DFT results

K4Ta3NbS12 (R3m) by MS2 -> electron effective mass 0.49 m₀
MgZr (112̄0) surface (R3̄m), 6.1 Å film by optB88-vdW -> electronic DOS in a window of about ±0.2 eV centered on the Fermi energy 1.153 states/eV per atom
Au6AsPS6 (R3) by PBE+D3 -> electron effective mass 0.35 m₀
In₂GaSb₃ (P3m1) by RPBE+D3 (remark: doubtful) -> electronic DOS in a window of about ±0.2 eV centered on the Fermi energy 0.021 states/eV per atom
InGa₂AsSb₂ (112̄0) surface (P3m1), 6.6 Å film by GGA-PBE -> calculated Eg^dir 0.599 eV
Li₂Al₂Se₃S (Pm) by SCAN -> calculated energy gap 1.5 eV
NbS₂, atomically thin sheet by r²SCAN+SOC -> work function Φ 6.2 eV
SnSSe (P3m1), atomically thin sheet, 2 layers by revTPSS -> calculated energy gap 0.9 eV; vs experimental value: SnSSe (alloy, P-3m1): band gap 1.59 eV (nanostructure, diffuse reflectance)
CoAl2O4 (Fd-3m), neutral Al-on-Co antisite, 28-atom cell by r²SCAN (remark: doubtful: the moment doesn't fit the electron count, so bands are partly filled on this k-mesh) -> total spin magnetic moment of the cell 2.733 μ_B, maximum local spin moment 2.392 μ_B
Sc₃InGa₂N₆ (Cm), neutral vacancy on the gallium sublattice (site 2 of 2), 24-atom cell, from the pure elements by GGA-PBEsol -> ΔEf 5.9 eV
ZnCd₂Ga₂GeO₈ (Cm) by GGA-PBE -> electron effective mass 0.15 m₀
Sn₂SSe₂Te (P3m1), neutral tellurium antisite on the selenium site (site 2 of 2), 24-atom cell, from the pure elements by revPBE+D3(BJ) (remark: doubtful: it includes the strain energy of another functional's geometry) -> ΔEf 0.4 eV
WC-type NbN (112̄0) surface, 10.3 Å film by PET-MAD-S 1.6 (machine-learned potential) -> surface energy γ 3.3 J m-2
ordered In₁.₅Al₀.₅O₃ (R3), neutral oxygen interstitial, 40-atom cell by HSE06@PBE -> calculated largest Eg near the Fermi energy 2.807 eV, calculated energy gap between occupied and unoccupied states 2.807 eV
TiSi (010) surface (Cmmm), 4.1 Å film by GGA-PBE (remark: doubtful: it includes the strain energy of another functional's geometry) -> surface energy γ 1.1 J m-2
In₄TeSe₂S (P3m1), bromine on the sulfur site, 1 in 4 by DFT-LDA (remark: doubtful) -> total spin magnetic moment of the cell 0.001 μ_B, maximum local spin moment 0.000 μ_B
SnCSi₆ (R3m) by GGA-PBEsol (remark: doubtful) -> electronic DOS in a window of about ±0.2 eV centered on the Fermi energy 0.104 states/eV per atom
PdAl, (001)-oriented slab, about 7 Å thick, with Hf for the outermost Al by GGA-PBE -> electronic DOS in a window of about ±0.2 eV centered on the Fermi energy 0.469 states/eV per atom
ordered Sn₀.₅Ge₀.₅O₂ (010) surface (P2₁/c), 7.4 Å film by HSE06@PBE -> calculated energy gap 2.5 eV
SrAu₂Se₄ (I4₁/a), neutral vacancy on the gold sublattice, 28-atom cell, from the pure elements by DFT-LDA -> ΔEf 1.7 eV
LiGaS₂ (101̄0) surface (P3̄m1), 12.2 Å film by PBE+D3(BJ) -> E_vac − E_VBM 6.2 eV
TiVGeSi₃ (C222) by PET-OMat-S (machine-learned potential) -> E_f -0.4 eV/atom
PtTe₂, (101̄0)-oriented slab, about 14 Å thick by optB88-vdW (remark: doubtful) -> electronic DOS in a window of about ±0.2 eV centered on the Fermi energy 0.356 states/eV per atom
HfPt2Se6 (C2/m), sheet, 2 layers by GGA-PBE -> E_vac − E_VBM 5.3 eV
sudovikovite (PtSe₂), niobium on the platinum site, 1 in 9 by rev-vdW-DF2 -> electronic DOS in a window of about ±0.4 eV centered on the Fermi energy 0.320 states/eV per atom
CdZnSeTe (112̄0) surface (R3m), 8.8 Å film by GGA-PBEsol -> EA 4.1 eV
Sc₂AlN₃ (001) surface (I4/mmm), 19.5 Å film by GGA-PBEsol -> mean nearest-neighbour distance 2.073 Å, height difference between the highest and lowest nuclei in the film 17.11 Å, shortest interatomic distance 2.028 Å
C16 Zr₂Ni (I4/mcm), hafnium on the zirconium site, 1 in 16 by r²SCAN -> electronic DOS in a window of about ±0.4 eV centered on the Fermi energy 1.070 states/eV per atom
TlInTe₅ (I4̄) by PBE+D3(BJ) -> longitudinal wave speed cL in a polycrystal 2.528 km/s, transverse acoustic velocity vT in polycrystalline form 1.521 km/s, Debye temperature (elastic) 154.0 K
Cd₄H₅F₃ (P4̄3m) by r²SCAN -> E_f -0.6 eV/atom
SnSTe (Pm), atomically thin sheet, 1 layer by PBE+D3(BJ) -> cleavage energy Ecl 0.4 J m-2
CaMgF₄ (010) surface (Cmmm), 10.7 Å film by HSE06@PBE -> E_vac − E_VBM 9.8 eV